DFT results

Hf3ZrCN3 [Amm2] was studied in r²SCAN, where its volume equals 11.9 Å^3/atom.

When Si3N4 (P63/m) is measured, the volume is 10.39 Å³/atom (200 K, diffraction). β-silicon nitride [P6_3/m] was studied in non-SCC DFTB (tight binding), where its volume equals 10.5 Å^3/atom.

Within GGA-PBE, Cs2SnCl2I4 [I4/mmm] is found to have a volume of 43.3 Å^3/atom.

Within Stillinger-Weber (force field), Zn2SeS [P3m1] is found to have a volume of 21.3 Å^3/atom.

ZnCdC2O6 [R-3] was studied in PBEsol+D3(BJ), where its volume equals 10.2 Å^3/atom.

Within r2SCAN+rVV10, GeSb2Te4 (GST124) [R3m] is found to have a volume of 31.2 Å^3/atom.

Within PET-MAD-S 1.6 (machine-learned potential), the rubidium nickel telluride Rb2NiTe2 [Immm] is found to have a volume of 33.5 Å^3/atom.

InGa3PAs3 [Pm] was studied in r²SCAN, where its volume equals 23.4 Å^3/atom.

Within SevenNet-l3i5 (machine-learned potential), Cr3Te2Se [P-6m2] is found to have a volume of 22.1 Å^3/atom.

Within GGA-PBE, ordered W0.5Mo0.5N [P6_3/mmc] is found to have a volume of 10.2 Å^3/atom.

Within GGA-PBEsol, KLiTaNbO6 [R3] is found to have a volume of 12.4 Å^3/atom.

Measurements on AgGaTe2 (I-42d) find a volume of 29.51 Å³/atom (diffraction). Within PBE+D3(BJ), AgGaTe2 [I-42d] is found to have a volume of 30.1 Å^3/atom.

Within GFN1-xTB (tight binding), PbSiGe6 [Amm2] is found to have a volume of 26.0 Å^3/atom.

the hafnium zirconium tantalum nitride HfZrTaN3 [C2] was studied in SevenNet-0 (machine-learned potential), where its volume equals 11.6 Å^3/atom.

the aluminum indium nitride Al5InN6 [P31m] was studied in MACE-MPA-0 (machine-learned potential), where its volume equals 11.4 Å^3/atom.

Within GGA-PBE, InGa3PBi3 [R3m] is found to have a volume of 31.5 Å^3/atom.

the tin copper oxide SnCuO2 [P4mm] was studied in DFT-LDA, where its volume equals 14.9 Å^3/atom.

In experiments on ZrSi2 (Cmcm), the volume is 16.71 Å³/atom (diffraction). Within PET-OMAD-S (machine-learned potential), ZrSi2 (zirconium disilicide) [Fddd] is found to have a volume of 16.2 Å^3/atom.

When Cs2O (R-3m) is measured, the volume is 33.10 Å³/atom (diffraction). Within GGA-PBE, Cs2O [R-3m] is found to have a volume of 39.2 Å^3/atom.

the vanadium tungsten silicide VW2Si6 [Fmmm] was studied in SevenNet-0 (machine-learned potential), where its volume equals 13.4 Å^3/atom.

Within GGA-PBEsol, InGaAl4P4As2 [C2] is found to have a volume of 21.9 Å^3/atom.

Within GGA-PBE, HfGe2TiO8 [I-4] is found to have a volume of 10.2 Å^3/atom.

Zn2AsBr [R3m] was studied in DFT-LDA, where its volume equals 23.4 Å^3/atom.

ordered In0.5Al0.5N [Pmn2_1] was studied in DFT-LDA, where its volume equals 12.5 Å^3/atom.